PW91 run on VTe2, sheet finished: density of states within about 0.2 eV of the Fermi level = 0.570 states/eV per atom, spin polarisation near the Fermi level = 1.89 %, largest spin moment on one atom = 1.152 μB
PBE run on triclinic HfNbNiSi4Zr [P1], periodic 2/2 multilayer finished: mean distance from Zr to its 8 nearest neighbours = 2.818 Å
MACE-MPA-0+D3(BJ) (machine-learned potential) run on tetragonal Hf2KLaO6 [P4/mmm] finished: volume = 13.8 Å³ per atom
PBE run on antifluorite rubidium selenide finished: volume = 44.3 Å³ per atom [expt.: volume 42.97 Å³/atom (diffraction)]
EAM (force field) run on cubic FeNi6Pt [Fm-3m], periodic 1/1 multilayer finished: bulk modulus = 195 GPa
PBE+SOC run on tetragonal Mo3Nb [P4/mmm] finished: density of states within about 0.4 eV of the Fermi level = 0.560 states/eV per atom
PBE run on Y2TaNbO8 [P1], 2 + 2 superlattice (remark: doubtful) finished: mean electron mass = 2.03 electron masses
PBEsol run on Ti2TaNbCu2Ru2 [Pmm2], 2 + 2 superlattice finished: density of states within about 0.4 eV of the Fermi level = 0.719 states/eV per atom
BLYP run on orthorhombic CuGaSSe [I2_12_12_1], periodic 3/3 multilayer (remark: doubtful: it includes the strain energy of another functional's geometry) finished: energy of formation = -0.54 eV per atom
SevenNet-0+D3(BJ) (machine-learned potential) run on SnS2 (tin disulfide), free-standing 2D crystal, parallel bilayer, S-on-S stacking finished: binding energy of the two layers = 0.156 J/m²
WC run on PtTe, free-standing 2D crystal, bilayer, parallel stacking, Te over Pt finished: work function = 4.62 eV
r²SCAN run on NbWGeSi3 [Cm] finished: density of states within about 0.4 eV of the Fermi level = 0.244 states/eV per atom